Calculated properties

## Ta₃CN₂ (space group Amm2), -1% biaxial strain in the (001) plane
MACE-MPA-0 (machine-learned potential) results
energy relative to the unstrained cell: 2.389 meV/atom
mean in-plane stress, positive in tension: -3.381 GPa

## distrontium cuprate (space group Immm), +0.75% uniaxial strain along [010]
DFT-r2SCAN results
volume: 14.6 Å³ per atom
measured: unstrained Sr2CuO3 (Immm): volume 14.54 Å³/atom (diffraction)

## CaHgH₃ (space group R3c)
PET-MAD-S 1.6 (machine-learned potential) results
remark: without LO-TO splitting
highest zone-center phonon: 1150 cm⁻¹

## AuO₂F₆ (space group P1̄)
rev-vdW-DF2 results
volume: 13.0 Å³ per atom
measured: volume 13.27 Å³/atom (diffraction)

## Co₃Pd₄Ni₃ (space group Cm), -0.8% uniaxial strain along [100]
DFT-PBEsol results
volume: 12.2 Å³ per atom

## Nb4CrGe3 (space group I4/mcm)
DFT-PBE results
lattice constant a: 10.15 Å
lattice constant c: 5.034 Å

## TaMoN₂Cl₂ (space group P6̄m2)
DFT (LDA) results
remark: doubtful: it includes the strain energy of another functional's geometry
formation energy: -0.74 eV per atom

## ordered W₀.₅Mo₀.₅N (space group P6₃/mmc), +3% biaxial strain in the (0001) plane, other dimensions held
DFT-r2SCAN results
density of states within about 0.2 eV of the Fermi level: 0.361 states/eV per atom
mean in-plane stress, positive in tension: 22.94 GPa

## lead(II) oxide, nanosheet
DFT-PBEsol results
electron effective mass: 0.31 electron masses

## RbLiTa₂O₆ (space group Pmm2)
MACE-MPA-0 (machine-learned potential) results
shear modulus (Hill average): 75.59 GPa
Young's modulus (Hill average): 188.6 GPa
Poisson's ratio (Hill average): 0.247
longitudinal speed of sound in a polycrystal: 5.719 km/s
transverse speed of sound in a polycrystal: 3.314 km/s
elastic Debye temperature: 462.4 K

## PbRu₃O₈ (space group Cmmm), -1.5% biaxial strain in the (001) plane, other dimensions held
DFT (LDA) results
density of states within about 0.4 eV of the Fermi level: 0.540 states/eV per atom
energy relative to the unstrained cell: 8.463 meV/atom
mean in-plane stress, positive in tension: -7.638 GPa

## HfTi₂W₃N₆ (space group P3m1), +1% biaxial strain in the (0001) plane
PET-OMAD-S (machine-learned potential) results
energy relative to the unstrained cell: 3.235 meV/atom
mean in-plane stress, positive in tension: 5.018 GPa

## Zn7S4Se3 (space group R3m), -0.75% biaxial strain in the (0001) plane
DFT-PBEsol results
calculated band gap: 1.39 eV

## CsCl-type rubidium iodide, -2% biaxial strain in the (001) plane
GW (G₀W₀@PBE) results
calculated smallest direct gap: 5.854 eV
measured: unstrained RbI (Fm-3m): band gap 6.2 eV (at an uncertain temperature)

## K₂SnCSiO₇ (space group P2₁/m)
DFT-PBE results
remark: doubtful
hole mass (harmonic mean over directions): 5.172 m_e

## Fe₇Co₄Ni₃ (space group Pm)
DFT-PBEsol results
lattice constant a: 5.597 Å
lattice constant b: 3.445 Å
lattice constant c: 7.927 Å
density: 8.811 g/cm³
mean distance to the nearest neighbour: 2.462 Å
β of the conventional cell: 98.12 °